1. AgZnAl (P2_1/m, No. 11): r²SCAN net spin moment 0.00 μB per atom
2. YInTe2 (R-3m, No. 166): r2SCAN+rVV10 net spin moment 0.00 μB per atom
3. scheelite-type BaWO4 (I4_1/a, No. 88): HSE net spin moment 0.00 μB per atom
4. NbRh4Pt4 (I4/mmm, No. 139): r²SCAN net spin moment 0.00 μB per atom
5. Mn3Al10 (P63/mmc): r²SCAN net spin moment 0.00 μB per atom
6. LaCu4Al (Cmmm): r²SCAN net spin moment 0.00 μB per atom
7. Ga2GeSe (I-42d, No. 122): optB86b-vdW net spin moment 0.00 μB per atom
8. MgCN2 (R-3m, No. 166): r2SCAN+rVV10 net spin moment 0.00 μB per atom
9. ZnIn2SnSb4 (I-42m, No. 121): r2SCAN+rVV10 net spin moment 0.00 μB per atom
10. Li4Sn3V5O16 (P1, No. 1): r2SCAN+U+rVV10 (remark: the magnetic order is undecided) net spin moment 0.32 μB per atom
11. FeNbTe3 (P2_1/m, No. 11): r2SCAN+rVV10 net spin moment 0.00 μB per atom
12. InZr4N3 (P6_3/mmc, No. 194): r²SCAN net spin moment 0.00 μB per atom
13. Lu2Mo4O15 (P2_1/c, No. 14): r²SCAN net spin moment 0.00 μB per atom
14. Bi6TiO8(PO4)2 (C2, No. 5): HSE net spin moment 0.00 μB per atom
15. Fe3Co (P-6m2, No. 187): r²SCAN net spin moment 2.52 μB per atom [lab value: Fe0.75Co0.25 (alloy, Im-3m): saturation moment per atom 2.45 μB (magnetization)]
16. Ba2Mn2O5 (Imma): r²SCAN (remark: the magnetic order is undecided) net spin moment 0.89 μB per atom